Computed values

When PtNi3Ge4 in No. 123 is calculated with PET-OMat-S (machine-learned potential), the softest optical mode frequency at q = 0 (negative if unstable) is 14.75 1/cm.
When AlBN2 in Pmm2 (at 3 GPa) is calculated with r2SCAN+D3(BJ), the distance from B to its farthest first-shell neighbor is 1.543 Å and the (V − V_0)/V_0 is -7.225 %.
Experimentally, unstrained RbBr (rocksalt, Fm-3m) has a band gap of 7.4 eV. When rock-salt RbBr in No. 225 ([001] axis strained uniaxially by -1%) is calculated with DFT-LDA, the computed minimum direct energy gap is 3.905 eV.
In experiments on Ba2TiOF6 (Cc), a = 11.446, b = 9.304, c = 7.252 Å (diffraction structure refinement, on the paper's own axes). We ran GGA-PBEsol on Ba2TiOF6 in No. 9 ([010] axis strained uniaxially by -1.5%) and found that its a-axis length is 11.43 Å, its unit-cell parameter b is 9.129 Å, its unit-cell parameter c is 7.215 Å, its crystal density is 4.965 g/cm³, its avg. NN distance r_NN is 2.152 Å and its shortest Ti–neighbor distance in the first coordination shell is 1.742 Å.
When B1 LaAs is calculated with GGA-PBEsol (remark: without LO-TO splitting), the highest Γ-point phonon frequency is 130 1/cm.
When Na6SbBi in No. 187 (under uniaxial strain of +2% in the [0001] direction, other dimensions fixed) is calculated with GGA-PBEsol, the softest optical mode frequency at q = 0 (negative if unstable) is 39.73 1/cm.
In experiments on InGaZnO4 (R-3m), the band gap is 3.5 eV (single crystal). When InGaZnO4 in No. 160 is calculated with GW (G₀W₀@PBEsol), the computed minimum direct energy gap is 2.906 eV.
We ran MACE-MPA-0 (machine-learned potential) on Nb2RuCo in No. 123 (remark: doubtful: it relaxed to a cell whose proportions differ from the given one's by over 8%) and found that its volume is 15.4 A^3/atom.
When W3Ag in No. 221 is calculated with GGA-PBE, the DOS near E_F (about ±0.2 eV) is 0.556 states/eV per atom, the average Fermi velocity is 6.191 10⁵ m/s, the free-carrier plasma energy averaged over all directions is 6.234 eV and the direction-averaged resistivity scaling figure of merit (ρ_0λ) is 8.463 10⁻¹⁶ Ω m².
When FePt2Ni in No. 123 is calculated with PET-OMat-S (machine-learned potential), the ΔH_f is -0.22 eV atom⁻¹.
We ran bond-order (force field) on ordered Cd0.5Zn0.5Te in No. 25 (+0.5% (001) biaxial strain) and found that its volume is 30.7 A^3/atom.
We ran PBE0 on Pb2SnTi3O9 in P4/mmm and found that its computed minimum direct energy gap is 3.124 eV.
In experiments on ZrSe2 (P-3m1), the band gap is 1.2 eV (1T). When 1T-ZrSe2 in No. 164 is calculated with HSEsol, the computed bandgap is 0.91 eV.
When orthorhombic PtSi in No. 62 (+2.4% biaxial strain in (001), no Poisson relaxation) is calculated with GGA-PBE, the DOS near E_F (about ±0.2 eV) is 0.253 states/eV per atom, the E_strain is 18.87 meV/atom and the direction-averaged in-plane stress σ_ip (positive for tension) is 7.800 GPa.
We ran r²SCAN on PbSi4Ge5 in No. 119 and found that its computed bandgap is 0.20 eV.
When InGaAl2P4 in Pm (-0.75% uniaxial strain along [010]) is calculated with GGA-PBEsol (remark: doubtful), the effective mass of electrons is 0.26 m₀.
We ran GGA-PBE on PtPdSi2 in No. 31 ([100] axis strained uniaxially by +1.2%) and found that its DOS near E_F (about ±0.2 eV) is 0.241 states/eV per atom, its E_strain is 0.868 meV/atom and its uniaxial normal stress (compression negative) is 1.359 GPa.
When GeSi2N4 in No. 9 is calculated with GGA-PBE, the computed bandgap is 3.22 eV.
We ran r²SCAN on ordered Sc0.5Al0.5N in No. 156 (-3% (0001) biaxial strain) and found that its E_strain is 19.08 meV/atom and its direction-averaged in-plane stress σ_ip (positive for tension) is -8.650 GPa.
When Pb2ZrHfO6 in P4/mmm is calculated with SevenNet-0 (machine-learned potential), the volume is 14.6 A^3/atom.
When a two-dimensional crystal of SnO is calculated with GGA-PBEsol, the a-axis length is 3.345 Å, the avg. NN distance r_NN is 2.129 Å and the height difference Δz between the highest and lowest atoms is 2.676 Å.
When a two-dimensional crystal of InSe (uniaxially strained in-plane by +2.4%, normal to a shortest lattice vector) is calculated with PBE0@PBE, the CBM depth below vacuum is 4.13 eV.
We ran PET-OMat-S (machine-learned potential) on ordered Sn0.25Si0.75 in No. 42 and found that its volume is 25.1 A^3/atom.
As measured, Sn (Fd-3m) has a volume of 34.19 Å³/atom (diffraction). We ran MACE-MPA-0 (machine-learned potential) on α-Sn in Fd-3m and found that its volume is 35.8 A^3/atom.
When Li2TaNbO6 in No. 83 (under 1.5 GPa) is calculated with GGA-PBE, the computed bandgap is 2.05 eV.
When unstrained CaSe (NaCl type, Fm-3m) is measured, the band gap is 3.85 eV (single crystal, 2 K, indirect, X conduction band to Gamma valence band). We ran TASK on rock-salt CaSe in No. 225 (under uniaxial strain of +2.4% in the [111] direction, other dimensions fixed) and found that its computed bandgap is 3.37 eV.
When ordered Ga0.25Al0.75N in No. 8 (-0.75% (001) biaxial strain) is calculated with MACE-MPA-0+D3(BJ) (machine-learned potential), the E_strain is 1.301 meV/atom and the direction-averaged in-plane stress σ_ip (positive for tension) is -2.623 GPa.
When TiGe2O6 in No. 21 is calculated with PET-OMat-S (machine-learned potential) (remark: without LO-TO splitting), the highest Γ-point phonon frequency is 978 1/cm.
When HfSiO4 in P-6m2 (+2% biaxial strain in the (10-10) plane) is calculated with HSEsol, the computed minimum direct energy gap is 6.263 eV.
We ran GGA-PBEsol on ordered ZnS0.5Se0.5 in No. 156 (-4.5% (0001) biaxial strain) and found that its effective mass of electrons is 0.13 m₀.
When SrCaAsI in No. 25 (-0.5% (001) biaxial strain) is calculated with r²SCAN, the m_h* (harmonic average over directions) is 0.917 m₀.
Experiment gives unstrained SiC (3C, F-43m) a smallest direct gap of 6.0 eV (298 K). When 4H-SiC (+2.4% (0001) biaxial strain) is calculated with GFN1-xTB (tight binding), the computed minimum direct energy gap is 3.138 eV.